DFT results

- TiTaSi2, slab cut parallel to the (010) plane, about 10 Å thick (on the ordered crystal's own axes): r2SCAN meta-GGA work function 4.19 eV
- Zr2CN (P4/mmm), (110) surface, 4.6 Å film: DFT (PBEsol) work function 2.54 eV
- 1T-NiTe2(10-11) (P-3m1), 11.1 Å film: DFT (PBEsol) work function 4.90 eV [experiment: NiTe2 (P-3m1): work function = 4.5 eV (single crystal, (0001) face, 300 K, low-energy cutoff in two-photon photoemission)]
- 3R-TaS2, two-dimensional structure, 2 layers: PBE+D3(BJ) work function 5.94 eV [experiment: TaS2 (P63/mmc): work function = 5.6 eV]
- GaInNSb(11-20) (R3m), 9.7 Å film: DFT (PBEsol) work function 4.30 eV
- FeZr2(101) (I4/mcm), 6.3 Å film: r2SCAN meta-GGA work function 3.81 eV
- NiSi2, slab cut parallel to the (111) plane, about 12 Å thick, with V for the outermost Si: DFT (PBE) work function 3.88 eV
- Ni, slab cut parallel to the (111) plane, about 10 Å thick: DFT (PBE) work function 5.06 eV
- ReMo3S5Te3 (Cm), two-dimensional structure, 1 layer: DFT (PBEsol) (remark: doubtful) work function 4.74 eV
- Au2Pt3Ag(100) (C2), 4.6 Å film: rev-vdW-DF2 work function 5.68 eV
- MoTiN2(10-10) (P-3m1), 7.3 Å film: rVV10 work function 4.47 eV
- ZrC, slab cut parallel to the (110) plane, about 8 Å thick, with Hf for the outermost Zr: r2SCAN+SOC work function 3.72 eV
- Ge3C(11-20) (P3m1), 3.6 Å film: DFT (PBEsol) work function 4.42 eV
- TaAsBr (R3m), two-dimensional structure, 2 layers: PBE+rVV10L (remark: doubtful) work function 3.91 eV
- Ni3Ru(100) (Pmmn), 8.2 Å film: DFT (PBE) work function 5.14 eV
- Sn (Cmce), (001) surface, 12.9 Å film: DFT (PBE) work function 4.00 eV [experiment: Sn (phase not stated): work function = 4.42 eV (polycrystal, not well substantiated, contact potential difference)]
- MoReS4 (Pmma), sheet, 2 layers: PBE+D3(BJ) work function 4.39 eV
- ordered RuP0.5As0.5(010) (Pmc2_1), 12.9 Å film: DFT (PBEsol) work function 3.99 eV
- galena (PbS) (Fm-3m), (110) surface, 6.3 Å film: DFT-LDA work function 4.41 eV [experiment: PbS (Fm-3m): work function = 4.8 eV]
- RuPbO4(100) (P-42_1m), 7.1 Å film: DFT (PBE) work function 5.22 eV
- RhRu3(001) (Cmcm), 8.6 Å film: DFT (PBE) work function 5.07 eV
- Sn4Ni3(001) (C2/m), 10.2 Å film: DFT (PBE) work function 4.29 eV
- NiAs-type NiSb(10-10), 6.9 Å film: DFT (PBE) work function 4.62 eV
- Al2CaSi2(11-20) (P-3m1), 6.2 Å film: DFT (PBE) work function 4.13 eV